First-principles data

| Crystal | Space group | Method | Volume [Å³/atom] | measured |
|---|---|---|---|---|
| V5F12 | P312, #149 | r²SCAN+U | 12 | - |
| Fe4K3S6 | C2/m, #12 | DFT (r2SCAN) | 23 | - |
| VTa2Ti2C5 | I4/mmm, #139 | DFT (r2SCAN) | 10 | - |
| O'3-NiNaO2 | - | r²SCAN+U | 10 | volume 9.98 Å³/atom (diffraction) |
| Co2Ba2O5 | C2/c, #15 | PBE+U | 15 | - |
| Fe2Ba4Te4Br5 | I4/m, #87 | r²SCAN+rVV10 | 35 | - |
| NaGdPb | P63/mmc | DFT (PBE) | 29 | - |
| BiTe | P-3m1, #164 | vdW-DF-cx | 34 | volume 33.94 Å³/atom (diffraction) |
| cubic NaBH4 | F-43m, #216 | DFT (PBE) | 10 | - |
| Cs4TeCl2 | P4/mmm, #123 | r²SCAN+rVV10 | 44 | - |
| Ca3Ge2P4 | P21/c, #14 | DFT (r2SCAN) | 23 | volume 22.60 Å³/atom (diffraction) |
| YC6Te2 | P-3m1, #164 | r²SCAN+rVV10 | 19 | - |
| NaAgCl4 | P21/c | HSEsol | 26 | - |
| CoCuKS3 | Cmcm, #63 | DFT (PBE) | 19 | - |
| Mn4BeAl3 | P4/mmm | DFT (r2SCAN) | 13 | - |
| Hg2TeCl2 | P21/m, #11 | r²SCAN+rVV10 | 29 | - |
| TcURb2O6 | Fm-3m, #225 | r²SCAN+U | 14 | - |
| CsCd2Sb2 | I4/mmm | r²SCAN+rVV10 | 34 | - |
| KVO3·H2O | Pnma | DFT (r2SCAN) | 13 | - |
| ordered Cs0.8K0.2Br | P4/mmm, #123 | r²SCAN+rVV10 | 37 | - |
| MnKO2 | P21/m, #11 | r²SCAN+rVV10 | 13 | - |
| Ni2CaSiAs | P4/nmm, #129 | r²SCAN+rVV10 | 15 | - |
| Ag2GeBr6 | R-3, #148 | r²SCAN+rVV10 | 27 | - |
| ordered Mg0.5Zn0.5S | I-42d, #122 | hybrid DFT (HSE06) | 21 | - |